## Co2Si-type Ni2Ge
GGA-PBEsol results
D(E) averaged from about 0.4 eV below to about 0.4 eV above E_F: 0.467 states/eV per atom

## WReS4, 2D form
DFT-LDA results
remark: doubtful: it includes the strain energy of another functional's geometry
E_form: -0.71 eV atom⁻¹

## CaIn2Si2 (P4mm)
AM05 results
volume per atom: 27.3 Å³/atom

## TiTa (Cmmm), lattice parameters set to TiMo values
GGA-PBE results
D(E) averaged from about 0.2 eV below to about 0.2 eV above E_F: 1.531 states/eV per atom
avg. Fermi velocity v_F: 3.926 10⁵ m/s

## Ba2Zr2Se3Te3 (P-6m2)
r2SCAN meta-GGA results
D(E) averaged from about 0.2 eV below to about 0.2 eV above E_F: 0.267 states/eV per atom

## MnVBi2Br2 (Pm)
SevenNet-0 (machine-learned potential) results
remark: not the ground state
shear modulus (VRH average): 11.10 GPa
Young's modulus (Voigt–Reuss–Hill average): 29.70 GPa

## In3P2N (Cmc21)
GGA-PBEsol results
volume per atom: 21.5 Å³/atom

## Zr2WHfSi4 (Pm)
r2SCAN meta-GGA results
D(E) averaged from about 0.2 eV below to about 0.2 eV above E_F: 0.433 states/eV per atom

## PdAu4Cu3Sn4 (C2/m), pressurized to 3 GPa
GGA-PBEsol results
volume per atom: 17.7 Å³/atom

## lacunar spinel Mo4GaSe8, biaxial ε_∥ = +1.6%, (001) plane
DFT-LDA results
remark: doubtful
D(E) averaged from about 0.4 eV below to about 0.4 eV above E_F: 0.387 states/eV per atom

## MgHfSi2O7 (C2)
MACE-MPA-0 (machine-learned potential) results
lowest zone-centre optic mode frequency (negative when imaginary): -31.28 cm⁻¹

## Sc2Te3, 2D form, +2% uniaxial strain along the shortest lattice vector
HSE06 hybrid DFT results
E_vac − E_CBM: 4.44 eV

## RbCl (Pm-3m), +2.4% uniaxial strain along [110]
GGA-PBEsol results
remark: without LO-TO splitting
maximum zone-center phonon frequency (no LO-TO splitting): 110 cm⁻¹
experiment: RbCl (Fm-3m): highest zone-centre phonon 118 cm⁻¹ (film, far-infrared transmission)

## TaNbP2 (Imm2), (001) biaxial strain, ε_∥ = +1.6%, ε_⊥ = 0
SevenNet-l3i5 (machine-learned potential) results
lowest zone-centre optic mode frequency (negative when imaginary): 123.8 cm⁻¹

## K2AuAs (Cmcm)
GGA-PBEsol results
longest Au–neighbour distance in the first coordination sphere: 2.494 Å

## ZnGeO2 (C2/m), pressurized to 4.5 GPa
optB88-vdW results
volume per atom: 11.8 Å³/atom